Computed values

Within r2SCAN meta-GGA, ScAl4N5 [Immm] is found to have an optical reflectance for 589 nm light of 17.79 %, a n at 589 nm of 2.458, a k (589 nm) of 0.000, a n at 193 nm of 2.691 and a k (193 nm) of 0.770. In the lab, Al0.8Sc0.2N (wurtzite, P63mc) shows a refractive index of 2.124 (film, at 1550 nm, in the basal plane, prism coupling).
Within HSE06+BSE, MgZnSnO₄ [Cm] is found to have an optical reflectance for 589 nm light of 10.56 % and a n at 589 nm of 1.963.
Within DFT (PBEsol), Sc₂Cu₂Al [P4/mbm] (using the Sc₂Cu₂In cell parameters) is found to have an optical reflectance for 589 nm light of 59.01 %, a n at 589 nm of 2.555, a k (589 nm) of 3.506, a n at 193 nm of 1.262 and a k (193 nm) of 2.234.
Within r2SCAN meta-GGA, AlTa₄W₅ [P4/mmm] is found to have an optical reflectance for 589 nm light of 56.71 %, a n at 589 nm of 2.898, a k (589 nm) of 3.403, a n at 193 nm of 1.740 and a k (193 nm) of 3.152.
MgSc₄Co₅ [P4/mmm] was studied in DFT (PBEsol), where its optical reflectance for 589 nm light equals 43.96 %, its n at 589 nm equals 2.908, its k (589 nm) equals 2.342, its n at 193 nm equals 0.831 and its k (193 nm) equals 2.075.
Within r2SCAN meta-GGA, NbGe7C8 [P3m1] is found to have an optical reflectance for 589 nm light of 27.34 %, a n at 589 nm of 3.179, a k (589 nm) of 0.189, a n at 193 nm of 3.631 and a k (193 nm) of 2.341.
Within r2SCAN meta-GGA, TiNbCr2N4 [Pmm2] (at 4.5 GPa) is found to have an optical reflectance for 589 nm light of 48.19 %, a n at 589 nm of 2.201, a k (589 nm) of 2.598, a n at 193 nm of 2.365 and a k (193 nm) of 1.776.
WNi₃ [P6₃/mmc] ((112̄0) plane strained biaxially by +1.2%) was studied in DFT (PBEsol), where its optical reflectance for 589 nm light equals 66.14 %, its n at 589 nm equals 5.036, its k (589 nm) equals 4.801, its n at 193 nm equals 1.068 and its k (193 nm) equals 2.247.
W₅V₃ [Cmmm] was studied in r2SCAN meta-GGA (remark: doubtful: two programs disagree under PBEsol), where its optical reflectance for 589 nm light equals 58.41 %, its n at 589 nm equals 3.534, its k (589 nm) equals 3.665 and its k (193 nm) equals 3.319.
Within DFT (PBEsol), LiMnSbO [Pmma] (using the LiMnAsO cell parameters) is found to have an optical reflectance for 589 nm light of 44.04 %, a n at 589 nm of 3.643, a k (589 nm) of 2.118, a n at 193 nm of 1.571 and a k (193 nm) of 1.454.
Within r²SCAN-L, VSn₂TaTe₇Se [Pm] (at a pressure of 2 GPa) is found to have an optical reflectance for 589 nm light of 44.32 %, a n at 589 nm of 2.821, a k (589 nm) of 2.380, a n at 193 nm of 1.250 and a k (193 nm) of 2.106.
Within r2SCAN meta-GGA, rock-salt ZnS [Fm-3m] (-2.4% biaxial strain in the (001) plane, other dimensions held) (remark: doubtful: the smearing may have much effect on the result) is found to have an optical reflectance for 589 nm light of 26.98 %, a n at 589 nm of 3.161 and a k (589 nm) of 0.002. Experimentally, unstrained ZnS (zincblende, F-43m) has a refractive index of 2.25 (at 10600 nm).
Within r²SCAN+rVV10, HNiO2 [Pmn21] is found to have an optical reflectance for 589 nm light of 17.47 %, a n at 589 nm of 2.334, a k (589 nm) of 0.442, a n at 193 nm of 1.165 and a k (193 nm) of 1.033.
NiPtCuAl₅ [P4mm] was studied in DFT (PBEsol), where its optical reflectance for 589 nm light equals 72.92 %, its n at 589 nm equals 2.447, its k (589 nm) equals 4.926, its n at 193 nm equals 1.099 and its k (193 nm) equals 1.953.
Within DFT (PBEsol), Mn3C [Pnma] (remark: doubtful: two programs disagree under PBEsol) is found to have an optical reflectance for 589 nm light of 66.30 %, a k (589 nm) of 4.712 and a k (193 nm) of 2.563.
Within r2SCAN meta-GGA, Cr₃Ni [Pm3̄n] ((001) plane strained biaxially by +1%, remaining dimensions unchanged) is found to have an optical reflectance for 589 nm light of 71.21 %, a n at 589 nm of 3.386, a k (589 nm) of 5.273, a n at 193 nm of 0.866 and a k (193 nm) of 2.329.
Within DFT (PBEsol), RuCu₃Ga₅ [I4̄m2] (at a pressure of 10 GPa) is found to have an optical reflectance for 589 nm light of 63.05 %, a n at 589 nm of 3.387, a k (589 nm) of 4.174, a n at 193 nm of 1.043 and a k (193 nm) of 2.250.
SrSnZnSb₂ [Cmc2₁] was studied in DFT-LDA, where its optical reflectance for 589 nm light equals 55.14 %, its n at 589 nm equals 4.067, its k (589 nm) equals 3.254, its n at 193 nm equals 0.553 and its k (193 nm) equals 1.923.
GaIn₃P₂Sb₂ [Pm] was studied in rev-vdW-DF2, where its optical reflectance for 589 nm light equals 43.17 %, its n at 589 nm equals 4.466, its k (589 nm) equals 1.248, its n at 193 nm equals 0.848 and its k (193 nm) equals 2.204.
FeCu3F7 [Cmmm] was studied in r2SCAN meta-GGA (remark: doubtful: the cells may be in different spin or electronic states, so their differences needn't come from the stated change), where its optical reflectance for 589 nm light equals 4.580 %, its n at 589 nm equals 1.430, its k (589 nm) equals 0.300, its n at 193 nm equals 1.779 and its k (193 nm) equals 0.424.
Cu4CdHgBr8 [Amm2] was studied in r2SCAN meta-GGA, where its optical reflectance for 589 nm light equals 12.49 %, its n at 589 nm equals 1.958, its k (589 nm) equals 0.448, its n at 193 nm equals 1.964 and its k (193 nm) equals 0.572.
AlBiO₃ [C2/m] ((001) plane strained biaxially by -2%) was studied in HSE06+BSE, where its optical reflectance for 589 nm light equals 17.56 % and its n at 589 nm equals 2.443.
Within DFT (PBEsol), PbGeAs2 [I-42d] is found to have an optical reflectance for 589 nm light of 62.24 %, a n at 589 nm of 3.652, a k (589 nm) of 4.129, a n at 193 nm of 0.799 and a k (193 nm) of 2.224.
PtSiCSn [Pmm2] was studied in TPSS, where its optical reflectance for 589 nm light equals 58.35 %, its n at 589 nm equals 2.238, its k (589 nm) equals 3.318, its n at 193 nm equals 1.759 and its k (193 nm) equals 1.905.